Computed values

Formula & Space group & Theory & V/N [Å3/atom] & observed \\
\hline
NH4V3O8 & P21/m & r2SCAN+rVV10 & 10.1 & - \\
Ge1 In1 Pt2 Sr1 & P4/nmm & r²SCAN & 21.2 & - \\
NbV4Cr5 & P4/mmm & r²SCAN & 13.3 & - \\
C$_{10}$H$_{12}$F$_{6}$FeN$_{4}$O$_{6}$S$_{2}$ & P$\bar{1}$ & r2SCAN+rVV10 & 11.2 & volume = 12.27 Å³/atom (173 K, diffraction) \\
Ba1 Sb1 Sc1 & I4/mmm & r2SCAN+rVV10 & 32.6 & - \\
Cl6 K1 Na1 Pu1 & P$\bar{3}$1c & r2SCAN+U & 31.8 & - \\
Am6 Cr1 S14 Si2 & P3 & r²SCAN & 21.9 & - \\
Sb2 Sn1 Zr2 & P4/mbm & r²SCAN & 24.1 & - \\
Ir1 Rh1 V2 & Cmmm & r²SCAN & 13.6 & - \\
ZrCo2SiB & I4mm & r²SCAN & 11.7 & - \\
bismuth sesquioxide & P1 & r²SCAN & 17.4 & Bi2O3 (P-421c): volume = 16.88 Å³/atom (diffraction) \\
CaCo2SiB & I4mm & r²SCAN & 13.7 & - \\
Au6 Pd5 Zr1 & Cmmm & r²SCAN & 16.6 & - \\
NaBa3OsO6 & R-3c & r²SCAN & 16.1 & - \\
As2 Au1 In1 & C2/m & r²SCAN & 22.4 & - \\
tetragonal mercury monoxide & - & r²SCAN & 14.3 & HgO (Imm2): volume = 16.13 Å³/atom (diffraction) \\
C$_{24}$H$_{32}$Cl$_{2}$N$_{8}$O$_{2}$Pt & P$\bar{1}$ & r2SCAN+rVV10 & 9.7 & - \\
Br8 Ga2 Sn3 & C2/m & r2SCAN+rVV10 & 33.9 & - \\
Gd4RuCd & F-43m & r²SCAN & 26.8 & - \\
N16 Zr15 & P$\bar{1}$ & r²SCAN & 12.3 & - \\
Cd1 K2 Np3 O12 & C2/m & r²SCAN & 18.6 & - \\
Ba3MnO5 & I4/mcm & r2SCAN+U & 17.3 & - \\
In1 N1 Sc1 Y2 & P4/mmm & r²SCAN & 20.8 & - \\
C2 Ga1 Nb4 Sn1 & P$\bar{6}$m2 & r²SCAN & 15.2 & - \\
Au1 Ca1 Te3 Y1 & C2/m & r2SCAN+rVV10 & 29.6 & - \\
MgWNi14 & P4/mmm & r²SCAN & 11.1 & - \\
Cu4 Zn1 & C2/m & r²SCAN & 11.8 & - \\
In2 Ni1 Pt9 & P4/mmm & r²SCAN & 15.6 & - \\
Co4 Ga11 Mg1 & P2/m & r²SCAN & 15.4 & - \\
Zr3NiS & Pnma & r²SCAN & 18.5 & - \\
Ca2MnPd3As4 & P-4m2 & r²SCAN & 19.1 & - \\
Rh2VGa & I4/mmm & r²SCAN & 13.6 & - \\